{"compound": "Cu3Au-type Pt3Sn", "measured": "a = 4 Å (diffraction)", "method": "r²SCAN", "length of lattice vector a [Å]": 4.030, "ρ [g/cm³]": 17.86, "average nearest-neighbor distance [Å]": 2.850}
{"compound": "tetragonal Ni3AlS4", "space_group": "I-42m", "method": "MACE-MPA-0 (machine-learned potential)", "remark": "without LO-TO splitting", "highest phonon wavenumber at q = 0 (without LO–TO splitting) [cm-1]": 382}
{"compound": "monoclinic LaInCl6", "space_group": "C2/c", "method": "r2SCAN+D3(BJ)", "remark": "doubtful", "harmonic mean of the directional hole effective masses [m_e]": 2.278}
{"compound": "monoclinic hexaindium heptasulfide", "space_group": "P2_1/m", "system": "[010] axis strained uniaxially by -1.6%", "measured": "unstrained In6S7 (P21/m): volume 22.86 Å³/atom (diffraction)", "method": "GGA-PBEsol", "volume [Å³/atom]": 22}
{"compound": "orthorhombic ZnCdH4F8", "space_group": "F222", "method": "HSE06+BSE", "binding energy E_bind of the lowest momentum-direct exciton [eV]": 1.498, "index of refraction n at a wavelength of 589 nm accounting for electron-hole attraction": 1.548}
{"compound": "tetragonal In4GaP5", "space_group": "I-4", "system": "same cell size and shape as In4GaAs5", "measured": "unstrained Ga0.2In0.8P (alloy, F-43m): band gap 1.54 eV (single crystal, 300 K, direct, absorption)", "method": "vdW-DF-C09", "remark": "doubtful: the gap is so narrow that the bands may be crossed or inverted", "calculated smallest valence-to-conduction band gap at the same k-point [eV]": 0.043}
{"compound": "Sr5CaO6", "space_group": "C2/m", "method": "r2SCAN+D4", "calculated smallest valence-to-conduction band gap at the same k-point [eV]": 3.890}
{"compound": "tetragonal SmMnSi", "space_group": "P4/nmm", "method": "GGA-PBEsol", "net spin moment [Bohr magnetons per atom]": 2.6}
{"compound": "BAl2P2As", "space_group": "P3m1", "method": "HSE", "volume [Å³/atom]": 18}
{"compound": "monoclinic La6BiSbS6", "space_group": "Cm", "method": "HSE", "calculated smallest valence-to-conduction band gap at the same k-point [eV]": 1.567}
{"compound": "tetragonal GePtO4", "space_group": "I4_1md", "method": "SCAN", "calculated E_g [eV]": 1.4}
{"compound": "Ta7Ir", "space_group": "Im-3m", "method": "vdW-DF-C09", "electronic density of states near the Fermi level (within about 0.2 eV) [states/eV per atom]": 0.886, "isotropic shear modulus μ (Hill approximation) [GPa]": 60.80, "isotropic Young's modulus in the Voigt–Reuss–Hill (VRH) scheme [GPa]": 167.9, "elastic modulus C11 [GPa]": 336.7, "elastic modulus C12 [GPa]": 183.1, "elastic modulus C44 [GPa]": 51.99}
{"compound": "cubic SrPb3Po4", "space_group": "Pm-3m", "method": "vdW-DF-C09", "remark": "without LO-TO splitting", "highest phonon wavenumber at q = 0 (without LO–TO splitting) [cm-1]": 130}
{"compound": "orthorhombic ZrCoSi", "space_group": "Pnma", "system": "under biaxial strain of +3% in the (100) plane", "method": "HSE", "volume [Å³/atom]": 15}
{"compound": "trigonal Hf2Sn3S4Se6", "space_group": "P3m1", "system": "under biaxial strain of -1.5% in the (0001) plane", "method": "r2SCAN+rVV10", "harmonic mean of the directional hole effective masses [m_e]": 0.282}
{"compound": "monoclinic silica", "space_group": "Cc", "system": "under biaxial strain of +0.75% in the (001) plane", "method": "GGA-PBEsol", "remark": "doubtful", "harmonic mean of the directional hole effective masses [m_e]": 2.472}